Task: estimate the PBE result for monoclinic Na₅Cl₃I₂ (C2/m, No. 12) ((001)-plane biaxial strain: -1%).
Answer: lattice parameter a 13.96 Å, cell parameter along the b axis 4.241 Å, lattice parameter c 10.60 Å, ρ 2.877 g/cm³, mean nearest-neighbor separation 2.893 Å and shortest Na nearest-neighbour distance 2.798 Å

Q: What does LDA give for rhombohedral ZrSi₆C₄Ge₃ (R3m, No. 160)?
A: The formation enthalpy is 0.07 eV per atom.

Q: What does r²SCAN give for trigonal YScN₂ (P3m1, No. 156)?
A: The calculated band gap is 0.41 eV.

Task: estimate the PBEsol result for monoclinic CdSn₂O₃ (C2/m, No. 12) (uniaxially strained by +2.4% along [010]).
Answer: calculated smallest direct gap 1.633 eV

Task: estimate the PET-OMat-S (machine-learned potential) result for CsK (Pm-3m).
Answer: V/N 92.1 Å^3/atom

Task: estimate the PET-OMAD-S (machine-learned potential) result for trigonal TaNbCN (P3m1, No. 156).
Answer: C44 45.82 GPa

Task: estimate the PBEsol result for hexagonal Ru₅Pt₃ (P6̄m2, No. 187) ((0001)-plane biaxial strain: -1%).
Answer: average DOS within approximately ±0.2 eV of the Fermi level 1.065 states/eV per atom, E_strain 5.306 meV/atom and half-trace of the in-plane stress tensor (compression negative) -6.453 GPa

Task: estimate the LDA result for tetragonal AgSbO₂ (P4mm, No. 99).
Answer: directionally averaged hole effective mass (harmonic mean) 0.624 m_e

Q: What does PBEsol give for delta′-Ti₂N?
A: The V/N is 12.3 Å^3/atom.
In the lab, it shows a volume of 12.58 Å³/atom (diffraction).

Task: estimate the PBE result for tetragonal NaCuMgTe₂ (P4̄m2, No. 115).
Answer: me* 0.13 m_e

Task: estimate the r2SCAN+rVV10 result for orthorhombic Nb₂WMoS₈ (Pmm2, No. 25) ((010)-plane biaxial strain: +2%).
Answer: maximum distance from Mo to its first-shell neighbors 2.455 Å and strain along the (010) plane normal -1.117 %

Task: estimate the optB88-vdW result for a two-dimensional crystal of W₂S₃Se (remark: doubtful).
Answer: VBM depth below vacuum 6.01 eV

Task: estimate the PET-OMat-S+D3(BJ) (machine-learned potential) result for monoclinic Sc₆Se₂Te₇ (C2/m, No. 12).
Answer: formation enthalpy -1.29 eV per atom

Task: estimate the LDA result for a two-dimensional crystal of C (uniaxial strain εyy = -0.5%, y in-plane and ⊥ shortest lattice vector).
Answer: lowest optical phonon frequency at Γ (imaginary shown as negative) 893.3 1/cm

Task: estimate the HSE06 result for rhombohedral ScAlN₂ (R3m, No. 160).
Answer: calculated smallest direct gap 4.416 eV

Task: estimate the r²SCAN result for tetragonal TiTa₄Ru₅ (P4/mmm, No. 123).
Answer: formation enthalpy -0.45 eV per atom

Q: What does rev-vdW-DF2 give for cubic SrTiO3 (Pm-3m) (+1.5% uniaxial strain along [111])?
A: The V/N is 12.2 Å^3/atom.
In experiments on unstrained SrTiO3 (Pm-3m), the volume is 11.85 Å³/atom (diffraction).

Q: What does PBEsol give for monoclinic CoP₂O₆ (C2/c, No. 15)?
A: The largest on-site spin moment is 2.630 μ_B.

Task: estimate the r²SCAN result for B5Sb3As2 (Imm2).
Answer: ρ 5.792 g/cm³, mean nearest-neighbor separation 2.142 Å, lattice parameter a 3.588 Å, cell parameter along the b axis 17.98 Å, lattice parameter c 5.060 Å and average Sb-site bond length (4 nearest neighbors) 2.252 Å

Task: estimate the PBE+U result for orthorhombic Li₂MnV₂O₇ (Cmcm, No. 63).
Answer: formation enthalpy -2.27 eV per atom

Task: estimate the PBEsol0 result for a two-dimensional crystal of BAs.
Answer: electron affinity 3.84 eV

Q: What does PBE give for rhombohedral ScBi₂RuO₆ (R3, No. 146)?
A: The formation enthalpy is -1.62 eV per atom.

Task: estimate the MS2 result for monoclinic Ge₂COS (Cc, No. 9) ((001)-plane biaxial strain: -0.75%).
Answer: calculated band gap 1.90 eV

Q: What does Stillinger-Weber (force field) give for Hg2SSe (Cm)?
A: The V/N is 26.6 Å^3/atom.